Simulation summary

DFT-r2SCAN gives BaIn2SnO6 in #148 a calculated Eg (direct) of 3.044 eV.
PET-OMat-S (machine-learned potential) gives In5N2P2Sb in #119 an elastic stiffness c44 of 31.56 GPa, a VRH Poisson's ratio of 0.334, an empirical Vickers hardness estimate of 3.768 GPa, a polycrystalline longitudinal elastic wave velocity vl of 4.244 km s⁻¹, a transverse acoustic velocity vT in polycrystalline form of 2.118 km s⁻¹ and a Debye temperature ΘD from the average sound velocity of 247.1 K.
DFT-HSE06 gives SnSiAs2 in #122 (remark: doubtful: it includes the strain energy of another functional's geometry) a ΔEf of 0.11 eV per atom.
HSE06+D3(BJ) gives C4H9Cl2F3O3PTeSb in #14 a ΔEf of -0.67 eV per atom.
CAM-B3LYP gives Sn2GeSSe5 in #156 a calculated band gap of 3.13 eV.
DFT-PBEsol predicts that Sn4Zn2Se5Te in #156 has a volume of 31.3 Å³ per atom.
DFT-r2SCAN predicts that tetragonal InTe ((100)-plane biaxial strain: -2.4%) has a volume of 32.4 Å³ per atom. In experiments on unstrained InTe (Fm-3m), the volume is 29.22 Å³/atom (diffraction).
DFT-PBEsol predicts that MgNa2SiSe4 in I-42m has a lowest zone-center optical phonon frequency (negative if imaginary) of 50.16 cm-1.